## Mn2Fe3, (001) film, about 13 Å thick ({310} on the underlying cubic axes), with Ti for the outermost Mn
GGA-PBEsol results
remark: doubtful
magnetic moment per atom: 1.3 Bohr magnetons per atom

## α-Ga, (100) face, t_film = 6.8 Å
PET-OMAD-S (machine-learned potential) results
surface energy: 0.6 J/m^2
measured: Ga (Cmce): mean surface energy 0.77 J/m² (293 K)

## rhombohedral ordered Zr₀.₅Ti₀.₅C (space group #166), Sc substituting for Ti (ScTi), on 1 of 7 sublattice sites
GGA-PBEsol results
energy of substitution: 1.0 eV

## GaAl₂Sb₃, (112̄0)-cut slab, film thickness ~9 Å, {110}-oriented with respect to the parent cubic axes, P in place of the outermost Sb
GGA-PBE results
valence band maximum below the vacuum level: 5.0 eV

## MnP-type MoAs (space group Pnma), (001) surface, 9.6 Å film
GGA-PBEsol results
avg. NN distance rNN: 2.517 Å
film thickness (nucleus to nucleus): 8.709 Å
shortest interatomic contact: 2.500 Å

## tetragonal Ca₂Sb (space group #139), (100) face, t_film = 4.7 Å
GGA-PBEsol results
avg. NN distance rNN: 3.091 Å
film thickness (nucleus to nucleus): 3.690 Å
shortest interatomic contact: 3.049 Å

## orthorhombic Si₂N₂O (space group #36), (010) face, t_film = 5.5 Å
HSE results
calculated Eg (direct): 4.204 eV

## hcp Ag (space group P63/mmc)
PET-MAD-S 1.6 (machine-learned potential) results
average volume per atom: 17 A^3/atom
measured: volume 17.81 Å³/atom (diffraction)